DFT results

Compound	Symmetry	System	Method	Remark	Calculated smallest direct gap [eV]	experimental value
Hf3ZrO8	Amm2	+3% uniaxial strain along [001], other dimensions held	HSE06@PBE	-	6.513	-
PbGe2SiO8	P3m1, #156	-	HSE06@PBE	-	3.124	-
chalcopyrite CuInSe2	-	under uniaxial strain of +2.4% in the [110] direction, other dimensions fixed	DFT-HSE06	-	0.665	unstrained CuInSe2 (I-42d): band gap = 1.04 eV (298 K)
ordered Cd0.25Zn0.75Se0.25Te0.75	P3m1, #156	-	DFT-PBEsol	-	0.224	-
Ag3PS4	Pmn21, #31	-	DFT-PBEsol	-	1.021	band gap = 2.43 eV (powder, diffuse reflectance)
InGaAl2Sb4	P-4m2	+1% uniaxial strain along [110]	HSE06@PBE	-	0.867	-
ordered Sn0.5Ge0.5O2	Cmmm, #65	-3% (010) biaxial strain	DFT-PBEsol	doubtful: the result may owe much to the strain of another method's geometry	1.339	-
In2Si2O7	C2/m, #12	(100)-plane biaxial strain: +2.25%, cell clamped out of plane	HSE06@PBE	-	4.017	-